Calculated properties

compound & space group & system & theory & remark & highest optical phonon frequency at Γ [cm^-1] & experimental value \\
\hline
TaSi & Fm-3m & - & CHGNet 0.3.0 (machine-learned potential) & without LO-TO splitting & 386 & - \\
InScO$_3$ & #12 & 5 GPa & PBEsol & without LO-TO splitting & 678 & - \\
InVO4 & I41/amd & - & PET-OMAD-S (machine-learned potential) & without LO-TO splitting & 901 & InVO4 (Cmcm): highest zone-centre phonon 918 cm⁻¹ (Raman) \\
NbCrC & #156 & - & SevenNet-l3i5 (machine-learned potential) & without LO-TO splitting & 561 & - \\
hexagonal GaP & - & (0001) biaxial strain, ε = +1.5% & r2SCAN & without LO-TO splitting & 370 & unstrained GaP (zinc blende, F-43m): highest zone-centre phonon 367 cm⁻¹ (Raman spectroscopy) \\
TiFe & Pm-3m & +3.6% biaxial strain in the (001) plane, other dimensions held & EAM (force field) & without LO-TO splitting & 240 & - \\
zinc-blende AlP & #216 & +3.6% axial strain along [110] at fixed cross-section & PET-OMat-S+D3(BJ) (machine-learned potential) & without LO-TO splitting & 430 & unstrained AlP (F-43m): zone-centre TO phonon 54.6 meV (300 K) \\
V$_6$CoCu & #187 & - & MACE-MPA-0 (machine-learned potential) & without LO-TO splitting & 200 & - \\
B2 NiAl & #221 & (111) biaxial strain, ε = +1.6% & r2SCAN & without LO-TO splitting & 319 & - \\
Zn$_4$SSe$_2$Te & #156 & - & PBEsol+D3(BJ) & without LO-TO splitting & 330 & - \\
AlYO$_3$ & #156 & 6 GPa & PBEsol & without LO-TO splitting & 719 & - \\
AgBeAs & #194 & - & PET-MAD-S 1.6 (machine-learned potential) & without LO-TO splitting & 582 & - \\
ScTeCl & - & 2D slab & PBE & without LO-TO splitting & 288 & - \\
NiSi$_2$ & #225 & - & PBE & without LO-TO splitting & 313 & - \\
LuOCl & P4/nmm & on the lattice of LaOCl & LDA & without LO-TO splitting & 461 & - \\
GaAlAsSb & #156 & - & PBE & without LO-TO splitting & 311 & - \\